Within PBE, a neutral O vacancy (next to 2 Zr) in Ba2ZrSnO6 (P4/mmm) (30-atom cell) is found to have an average outward relaxation of the first-neighbor shell around the defect of 0.025 Å and a largest host-atom relaxation distance of 0.053 Å. Within PBEsol, trigonal ordered CuIn0.5Ga0.5O2 (P-3m1) is found to have a G_Hill of 43.62 GPa, a modulus of elasticity (Hill average) of 119.0 GPa, a C11 of 188.3 GPa, a C12 of 86.33 GPa and a C13 of 110.6 GPa. A (001) film of RuCoSi2 (about 9 Å thick, with Ni for the outermost Ru) was studied in PBEsol, where its average nearest-neighbor distance equals 2.304 Å, its thickness between the outermost atoms equals 7.299 Å and its distance from a substituted site to the nearest host atom in the film equals 2.273 Å. Within PBEsol, the orthorhombic ordered W0.5Mo0.5Ge0.5Si1.5(010) surface (Amm2) (thickness t = 6.9 Å) is found to have an E_vac − E_F of 4.36 eV. the trigonal Pd3PtTe4(10-10) surface (P-3m1) (thickness t = 10.8 Å) was studied in PBEsol, where its E_vac − E_F equals 4.75 eV. Measurements on TiO2 (TiO2 (B), C2/m) find a band gap of 3.0 eV (n-type). A (001) slab of TiO2(B) (C2/m) (thickness t = 6.3 Å) was studied in GLLB-SC, where its calculated E_gap equals 4.68 eV. In experiments on AgGaS2 (I-42d), the volume is 21.30 Å³/atom (diffraction). chalcopyrite AgGaS2 was studied in PET-OMat-S (machine-learned potential), where its average volume per atom equals 22.1 Å³/atom. A neutral vacancy on the Zr sublattice (V_Zr) in C15b ZrCu5 (supercell of 24 atoms) was studied in PBE, where its N(E) within ~0.4 eV of E_F equals 0.458 states/eV per atom. rhombohedral ScLaBiFeO6 (R3) was studied in HSE06 (remark: not the ground state), where its calculated E_gap equals 3.39 eV. Within PBEsol, a neutral vacancy on the Ga sublattice (V_Ga) in hexagonal LaGa2 (P6/mmm) (supercell of 24 atoms) is found to have an average outward relaxation of the first-neighbor shell around the defect of -0.064 Å and a largest host-atom relaxation distance of 0.064 Å. The (11-20) surface of TiP (P63/mmc) (3.5 Å film) was studied in LDA, where its E_vac − E_F equals 5.25 eV. Ga2AlPAs2 (Imm2) was studied in HSE06@PBE, where its calculated lowest direct bandgap equals 1.740 eV. Within LDA, the orthorhombic W2CoB2(100) surface (Immm) (thickness t = 7.9 Å) is found to have an E_vac − E_F of 4.99 eV. Within PBEsol, Sb at a substitutional site (Sb_P) in a sheet of P (doped with 12.5% antimony) (remark: doubtful) is found to have a CBM depth below vacuum of 4.35 eV. As measured, AlAs (zincblende, F-43m) has an electron affinity of 3.51 eV (298 K). Within r²SCAN, the (10-10) surface of wurtzite AlAs (P63mc) (10.4 Å film) is found to have a CBM depth below vacuum of 3.68 eV. Within PW91, the tetragonal Cd2Al5(100) surface (I4/mmm) (thickness t = 7.4 Å) (remark: doubtful) is found to have a N(E) within ~0.2 eV of E_F of 0.486 states/eV per atom. Measurements on Ga2O3 (C2/m) find a smallest direct gap of 4.9 eV (β, ARPES). β-Ga2O3 (C2/m) was studied in PBE, where its calculated lowest direct bandgap equals 2.336 eV. trigonal ordered Sn0.4Si0.6C (P3m1) was studied in PBE, where its calculated maximum gap around the Fermi energy equals 1.050 eV and its calculated energy of the lowest unoccupied state relative to the highest occupied state equals 1.050 eV. 4H-Ag (P63/mmc) was studied in PET-OMat-S (machine-learned potential), where its highest Γ-point phonon frequency of the simulation cell equals 157.8 cm^-1. Substitutional Cl on the C site (Cl_C) in rhombohedral TiNbCN (R3m) (doped with 25% chlorine) was studied in r²SCAN, where its lattice parameter a equals 3.149 Å, its lattice parameter c equals 15.54 Å, its doped-site bond distance d_avg, averaged over the 6 nearest neighbours equals 2.434 Å and its volume change per atom equals 6.690 %. Within PBEsol, trigonal VNbCN (P3m1) is found to have a N(E) within ~0.4 eV of E_F of 0.496 states/eV per atom. Within PBE+D3, the (11-20) surface of MgZnSe2 (R3m) (8.3 Å film) is found to have a valence band maximum below the vacuum level of 5.97 eV. orthorhombic TaVN2 (Imm2) was studied in SevenNet-l3i5 (machine-learned potential), where its G_Hill equals 114.7 GPa, its modulus of elasticity (Hill average) equals 300.8 GPa, its Poisson's ratio (Voigt–Reuss–Hill average) equals 0.311, its polycrystalline longitudinal elastic wave velocity v_l equals 6.209 km/s, its transverse elastic wave velocity in the polycrystal equals 3.250 km/s and its Debye temperature derived from elastic moduli equals 503.4 K. In experiments on bulk SnS2 (CdI2 type, P-3m1), the smallest direct gap is 2.88 eV (single crystal, forbidden direct transitions, optical absorption). The (110) surface of SnS2 (I-42d) (9.7 Å film) was studied in PBEsol, where its calculated lowest direct bandgap equals 1.484 eV.